Computed values

With optB88-vdW, we obtain for ordered Hf1.5Zr0.5NbN3 (P3m1) a theoretical band gap E_g of 0.00 eV.
Calculations on W3MoO12 (Cm) (at 5 GPa) with HSE06@PBE yield a theoretical band gap E_g of 2.74 eV.
With LDA, we obtain for PbPt3S4 (Pmmm) a theoretical band gap E_g of 0.00 eV.
Calculations on Zr2NCl (P-6m2) (+2.4% (0001) biaxial strain, out-of-plane dimension fixed) with RPBE yield a theoretical band gap E_g of 0.00 eV.
With LDA, we obtain for Sc2Ge2Te5 (P-3m1) (+0.5% uniaxial strain along [1-100]) a theoretical band gap E_g of 0.61 eV.
Calculations on ordered Mg0.25Cd0.5Zn0.25Te (P3m1) with HSE06@PBE yield a theoretical band gap E_g of 1.83 eV.
With HSE06@PBE, we obtain for Al2BN3 (P3m1) a theoretical band gap E_g of 5.73 eV.
With PBEsol, we obtain for VNbO4 (Cmmm) (-1.6% biaxial strain in the (001) plane) a theoretical band gap E_g of 0.00 eV.
With PBE0@PBE, we obtain for ordered Cd0.5Zn0.5S (P3m1) a theoretical band gap E_g of 3.20 eV.
Calculations on Sr2NiTeO6 (I4/m) with HSE06 (remark: not the ground state) yield a theoretical band gap E_g of 3.35 eV. As measured, Sr2NiTeO6 (C2/m) has an optical gap of 3.71 eV (from a Tauc plot for direct transitions, at 298 K, by diffuse reflectance, on a powder).
With HSE03, we obtain for ordered Ga0.5In0.5P (P3m1) a theoretical band gap E_g of 1.31 eV. When Ga0.5In0.5P (alloy, F-43m) is measured, the band gap is 1.9 eV (298 K, direct, random alloy (disordered Ga/In)).
With PBE0@PBE, we obtain for ordered Cd0.5Hg0.5S (P3m1) (ε_biax = +0.75% in the (0001) plane) a theoretical band gap E_g of 1.85 eV.
With TASK, we obtain for SrTiO3 (P4mm) a theoretical band gap E_g of 2.71 eV. As measured, SrTiO3 (perovskite) has a band gap of 3.2 eV (indirect, approximate).
Calculations on Rb2Te (P63/mmc) with HSE06@PBE yield a theoretical band gap E_g of 2.50 eV. Experiment gives Rb2Te (phase not stated) a band gap of 3.3 eV.
With HSE06@PBE, we obtain for ordered GeSe0.5Te0.5 (Cm) ([100], [010] shear strain component = +2.4%) (remark: doubtful: a label or description may not fit the structure that was computed) a theoretical band gap E_g of 0.70 eV.
Calculations on LiAgTa2O6 (R32) with r2SCAN yield a theoretical band gap E_g of 2.26 eV.
Calculations on Ti2PtPdSi4 (Pm) (pressure: 10 GPa) with PBEsol yield a theoretical band gap E_g of 0.00 eV.
Calculations on InAl3P2As2 (Pmm2) (+1.6% uniaxial strain along [100], other dimensions held) with PBEsol+D3 yield a theoretical band gap E_g of 1.23 eV.
With PBE, we obtain for ordered Mg0.2Hg0.8Te (I-4m2) ([110], [001] shear strain component = +0.75%) (remark: doubtful: so small a gap may close between the k-points) a theoretical band gap E_g of 0.05 eV.
Calculations on Al6MoO12 (R-3) ([11-20], [1-100] shear strain component = +3.38%) with LDA yield a theoretical band gap E_g of 2.34 eV.
Calculations on CaPbZr2O6 (P4/mmm) with PBEsol yield a theoretical band gap E_g of 2.88 eV.
With PBE, we obtain for a 2D slab of ordered Hf0.4Zr0.6S2 (isotropic in-plane strain of -2.4%) a theoretical band gap E_g of 0.91 eV.
With PBE+D3(BJ), we obtain for Ta2O5 (P21/m) a theoretical band gap E_g of 3.00 eV. When Ta2O5 (phase not stated) is measured, the band gap is 3.9 eV.
Calculations on α-quartz-type GaAsO4 (P3121) ([11-20] axis strained uniaxially by -1.6%) with PBEsol yield a theoretical band gap E_g of 3.18 eV.